Simulation summary

- La2IrO6 in P212121: r²SCAN volume 14.8 Å³/atom
- Li2ZrTeO6 in R3: r²SCAN volume 10.7 Å³/atom [measured: volume 10.69 Å³/atom (diffraction)]
- TiCrPdO₆ in No. 102: r2SCAN+U volume 10.2 Å³/atom
- Pd₅Co₃ in No. 123: r²SCAN volume 13.6 Å³/atom
- Ca₄Se₃ in No. 166: r²SCAN volume 29.0 Å³/atom
- SnCoY in No. 62: r2SCAN+rVV10 volume 20.8 Å³/atom
- CePd3As2 in C2/m: r²SCAN volume 18.4 Å³/atom [measured: volume 18.14 Å³/atom (diffraction)]
- ZnZr₃N in No. 63: PBEsol volume 16.6 Å³/atom
- AgCuAl2S4 in I-42m: r²SCAN volume 19.7 Å³/atom
- BiLiSiO₄ in No. 62: r²SCAN volume 12.5 Å³/atom
- monoclinic GeP in C2/m: r²SCAN volume 22.8 Å³/atom [measured: volume 20.75 Å³/atom (90 K, diffraction)]
- cubic Y₂O₃ in No. 206: HSE06 volume 14.8 Å³/atom [measured: volume 14.87 Å³/atom (diffraction)]